DFT results

| Crystal | Space group | System | Method | Result | experiment |
|---|---|---|---|---|---|
| In4P3Sb | I-42m | - | PET-OMAD-S (machine-learned potential) | elastic stiffness constant C44 37.11 GPa; polycrystalline Poisson's ratio ν (Hill average) 0.291; estimated Vickers hardness (empirical correlation) 4.188 GPa; longitudinal wave velocity of the polycrystalline aggregate 4.293 km/s; aggregate shear-wave velocity VS 2.331 km/s; θD^el 256.8 K | - |
| B2TaV | P-6m2 | - | MACE-MPA-0 (machine-learned potential) | elastic stiffness constant C44 54.12 GPa; polycrystalline Poisson's ratio ν (Hill average) 0.383 | - |
| CsCl-type GaRu | - | - | r²SCAN | elastic stiffness constant C44 123.8 GPa; polarization-averaged intraband plasma energy 7.584 eV; (ρλ)_avg over directions 5.853 10⁻¹⁶ Ω m²; polycrystalline Poisson's ratio ν (Hill average) 0.300; longitudinal wave velocity of the polycrystalline aggregate 5.894 km/s; aggregate shear-wave velocity VS 3.151 km/s | - |
| NiAs-type ScTe | - | - | PET-OMAD-S (machine-learned potential) | elastic stiffness constant C44 62.35 GPa; polycrystalline Poisson's ratio ν (Hill average) 0.320; longitudinal wave velocity of the polycrystalline aggregate 4.101 km/s; aggregate shear-wave velocity VS 2.112 km/s; θD^el 242.3 K | - |
| Ga2NP | P3m1 | - | PET-OMAD-S (machine-learned potential) | elastic stiffness constant C44 49.16 GPa; polycrystalline Poisson's ratio ν (Hill average) 0.278; estimated Vickers hardness (empirical correlation) 8.526 GPa; longitudinal wave velocity of the polycrystalline aggregate 6.098 km/s; aggregate shear-wave velocity VS 3.380 km/s; θD^el 449.7 K | - |
| TiC | Fm-3m | on the lattice of ZrC | PBEsol | elastic stiffness constant C44 128.3 GPa; polarization-averaged intraband plasma energy 3.240 eV; (ρλ)_avg over directions 25.89 10⁻¹⁶ Ω m²; polycrystalline Poisson's ratio ν (Hill average) 0.112; longitudinal wave velocity of the polycrystalline aggregate 6.867 km/s; aggregate shear-wave velocity VS 4.541 km/s | unstrained TiC (phase not stated): Poisson's ratio = 0.19 (near-stoichiometric) |
| HfVWC2 | R3m | - | PET-OMat-S (machine-learned potential) | elastic stiffness constant C44 118.8 GPa; polycrystalline Poisson's ratio ν (Hill average) 0.264; longitudinal wave velocity of the polycrystalline aggregate 5.804 km/s; aggregate shear-wave velocity VS 3.287 km/s; θD^el 473.9 K | - |
| CMoN2Nb2 | P-6m2 | - | MACE-MPA-0 (machine-learned potential) | elastic stiffness constant C44 68.52 GPa; polycrystalline Poisson's ratio ν (Hill average) 0.353; longitudinal wave velocity of the polycrystalline aggregate 7.541 km/s; aggregate shear-wave velocity VS 3.593 km/s; θD^el 543.2 K | - |
| Au2Lu | I4/mmm | on the lattice of ScAu2 | CHGNet 0.3.0 (machine-learned potential) | elastic stiffness constant C44 27.83 GPa; polycrystalline Poisson's ratio ν (Hill average) 0.427 | - |
| O8Rb3Ta | I-42m | - | PET-OMAD-S (machine-learned potential) | elastic stiffness constant C44 8.39 GPa; polycrystalline Poisson's ratio ν (Hill average) 0.349; longitudinal wave velocity of the polycrystalline aggregate 3.162 km/s; aggregate shear-wave velocity VS 1.524 km/s; θD^el 200.2 K | - |
| N2TaWZr2 | P4mm | - | PET-OMat-S (machine-learned potential) | elastic stiffness constant C44 41.74 GPa; polycrystalline Poisson's ratio ν (Hill average) 0.320; longitudinal wave velocity of the polycrystalline aggregate 4.408 km/s; aggregate shear-wave velocity VS 2.270 km/s; θD^el 308.9 K | - |
| L12 Pt3Sn | Pm-3m | - | PBEsol | elastic stiffness constant C44 79.12 GPa; polycrystalline Poisson's ratio ν (Hill average) 0.364; longitudinal wave velocity of the polycrystalline aggregate 4.219 km/s; aggregate shear-wave velocity VS 1.952 km/s; θD^el 259.4 K | - |
| Pt | - | - | vdW-DF2 | elastic stiffness constant C44 45.53 GPa; polycrystalline Poisson's ratio ν (Hill average) 0.413; longitudinal wave velocity of the polycrystalline aggregate 3.369 km/s; aggregate shear-wave velocity VS 1.296 km/s; θD^el 168.6 K | C44 = 76.5 GPa (fcc), Poisson's ratio = 0.39 (298 K), longitudinal speed of sound = 3.96 km/s (298 K), transverse speed of sound = 1730 m/s (293 K), Debye temperature = 225 K |
| P2Sr2Zn | I4/mmm | - | PBEsol | elastic stiffness constant C44 -2.38 GPa | - |
| Hg3STe2 | I-4m2 | - | PET-OMAD-S (machine-learned potential) | elastic stiffness constant C44 17.30 GPa; polycrystalline Poisson's ratio ν (Hill average) 0.375; longitudinal wave velocity of the polycrystalline aggregate 2.789 km/s; aggregate shear-wave velocity VS 1.246 km/s; θD^el 132.8 K | - |
| TaRuRhAl | P4mm | - | PET-OMat-S (machine-learned potential) | elastic stiffness constant C44 89.42 GPa; polycrystalline Poisson's ratio ν (Hill average) 0.349; longitudinal wave velocity of the polycrystalline aggregate 5.142 km/s; aggregate shear-wave velocity VS 2.479 km/s; θD^el 337.6 K | - |